First-principles data

Calculations on half-Heusler TiPtGe (space group F-43m, no. 216) with HSE yield a computed smallest direct gap of 2.630 eV.
Calculations on Mo1 N2 Ti1 (space group Imm2, no. 44) (-0.8% biaxial strain in the (001) plane) with GGA-PBEsol yield a shear modulus (Hill average) of 261.9 GPa, a Young's modulus (Hill average) of 632.5 GPa, an energy relative to the unstrained cell of 3.451 meV/atom, a mean in-plane stress, positive in tension of -6.818 GPa, a Poisson's ratio (Hill average) of 0.207 and a longitudinal speed of sound in a polycrystal of 9.703 km/s.
Calculations on antifluorite Rb2S (space group Fm-3m) (at 6 GPa) with DFT-LDA yield a mean electron mass of 0.32 electron masses.
Calculations on C2 Hf1 Si1 (space group P3m1, no. 156) (at 2 GPa) with PET-OMAD-S (machine-learned potential) yield a volume of 12.9 Å³ per atom.
With PET-OMAD-S (machine-learned potential), we obtain for Ba1 Br2 N2 Sr3 (space group Pm, no. 6) an energy of formation of -1.39 eV per atom.
With GGA-PBEsol, we obtain for ordered K$_{0.75}$Na$_{0.25}$H (space group Pm-3m, no. 221) a computed band gap of 2.06 eV.
Calculations on TiWAl6 (space group Cmmm) with GGA-PBEsol (remark: without LO-TO splitting) yield a top optical phonon of 403 cm⁻¹.
In the lab, SiC (3-layer polytype, F-43m) shows a highest zone-centre phonon of 795 cm⁻¹ (Raman). With PET-OMAD-S (machine-learned potential), we obtain for SiC (space group Imm2) (remark: without LO-TO splitting) a top optical phonon of 906 cm⁻¹.